First-principles data

Crystal  Space group  Case  Functional  Result  observed
tetragonal YSc2InN4  P4mm, No. 99  -  PET-MAD-S 1.6 (machine-learned potential)  arithmetic mean of the Voigt and Reuss shear moduli 119.7 GPa; modulus of elasticity (Hill average) 290.4 GPa; C11 353.7 GPa; C12 67.68 GPa; C13 104.2 GPa; C33 265.5 GPa  -
hexagonal Co6PtNi  P-6m2, No. 187  -  EAM (force field)  arithmetic mean of the Voigt and Reuss shear moduli 65.74 GPa; modulus of elasticity (Hill average) 177.4 GPa; C11 268.8 GPa; C12 165.0 GPa; C13 136.8 GPa; C33 360.9 GPa  -
tetragonal TeMoO6  P4mm, No. 99  -  PET-MAD-S 1.6 (machine-learned potential)  arithmetic mean of the Voigt and Reuss shear moduli 112.9 GPa; modulus of elasticity (Hill average) 280.2 GPa; C11 354.8 GPa; C12 204.0 GPa; C13 37.70 GPa; C33 374.1 GPa  -
orthorhombic La2Cl3I3  Amm2, No. 38  -  optB88-vdW  arithmetic mean of the Voigt and Reuss shear moduli 13.97 GPa; modulus of elasticity (Hill average) 35.66 GPa  -
tetragonal Ba2SrHf3O9  P4/mmm, No. 123  -  SevenNet-0 (machine-learned potential)  arithmetic mean of the Voigt and Reuss shear moduli 96.85 GPa; modulus of elasticity (Hill average) 242.8 GPa; Poisson's ratio (Hill) 0.253; longitudinal sound velocity vl (polycrystalline) 6.095 km s⁻¹; aggregate shear-wave velocity VS 3.504 km s⁻¹; θD^el 473.8 K  -
Ru  Fm-3m  -  GFN1-xTB (tight binding)  arithmetic mean of the Voigt and Reuss shear moduli 148.6 GPa; modulus of elasticity (Hill average) 362.1 GPa; C11 341.4 GPa; C12 151.0 GPa; C44 200.3 GPa; Poisson's ratio (Hill) 0.219  Ru (P63/mmc): shear modulus 190.9 GPa (single crystal, 295 K), Poisson's ratio 0.245 (single crystal, Hill average of measured single-crystal constants); Ru (hcp, P63/mmc): Young's modulus 414 GPa (293 K, static)
monoclinic YSc2N3  C2/m, No. 12  -  PET-OMat-S (machine-learned potential)  arithmetic mean of the Voigt and Reuss shear moduli 133.2 GPa; modulus of elasticity (Hill average) 319.1 GPa; Poisson's ratio (Hill) 0.198; longitudinal sound velocity vl (polycrystalline) 8.538 km s⁻¹; aggregate shear-wave velocity VS 5.240 km s⁻¹; θD^el 740.0 K  -
tetragonal PbTi2SnO6  P4/mmm, No. 123  -  MACE-MPA-0 (machine-learned potential)  arithmetic mean of the Voigt and Reuss shear moduli 86.24 GPa; modulus of elasticity (Hill average) 223.3 GPa; C11 292.2 GPa; C12 125.5 GPa; C13 126.0 GPa; C33 293.0 GPa  -
SiGe  P63/mmc  on the lattice of SiSn  SevenNet-l3i5 (machine-learned potential)  arithmetic mean of the Voigt and Reuss shear moduli 7.93 GPa; modulus of elasticity (Hill average) 20.19 GPa; C11 21.79 GPa; C12 6.40 GPa; C13 10.77 GPa; C33 43.92 GPa  -
cubic SiGe7  P-43m, No. 215  -  GFN1-xTB (tight binding)  arithmetic mean of the Voigt and Reuss shear moduli 33.89 GPa; modulus of elasticity (Hill average) 87.61 GPa; C11 104.4 GPa; C12 53.37 GPa; C44 40.97 GPa; Poisson's ratio (Hill) 0.293  -
tetragonal mercury indium sulfide  P-42m, No. 111  -  GGA-PBE  arithmetic mean of the Voigt and Reuss shear moduli 16.46 GPa; modulus of elasticity (Hill average) 42.04 GPa; C11 46.16 GPa; C12 30.82 GPa; C13 22.49 GPa  -
Pd4GeSi3  Pm  -  PET-OMat-S (machine-learned potential)  arithmetic mean of the Voigt and Reuss shear moduli 48.51 GPa; modulus of elasticity (Hill average) 130.1 GPa  -
cubic Ti3SiC4  P-43m, No. 215  -  PET-OMat-S (machine-learned potential)  arithmetic mean of the Voigt and Reuss shear moduli 46.04 GPa; modulus of elasticity (Hill average) 126.2 GPa; C11 206.2 GPa; C12 141.0 GPa; C44 58.03 GPa; Poisson's ratio (Hill) 0.371  -
In4TeSe2S  P3m1  -  PET-OMat-S+D3(BJ) (machine-learned potential)  arithmetic mean of the Voigt and Reuss shear moduli 13.04 GPa; modulus of elasticity (Hill average) 33.86 GPa; C11 59.23 GPa; C12 22.00 GPa; C13 14.40 GPa; C33 39.04 GPa  -
PtCoGeSi  Pmn21  -  PET-OMat-S (machine-learned potential)  arithmetic mean of the Voigt and Reuss shear moduli 67.59 GPa; modulus of elasticity (Hill average) 178.3 GPa  -
orthorhombic In2Ga2P3Sb  Cmm2, No. 35  Ima2 atomic arrangement  PET-OMat-S+D3(BJ) (machine-learned potential)  arithmetic mean of the Voigt and Reuss shear moduli 31.86 GPa; modulus of elasticity (Hill average) 81.71 GPa; Γ-point frequency of the computational cell's topmost phonon branch 324.7 cm⁻¹; relative energy E_rel (reference: Amm2 ordering) -2.949 meV per atom  -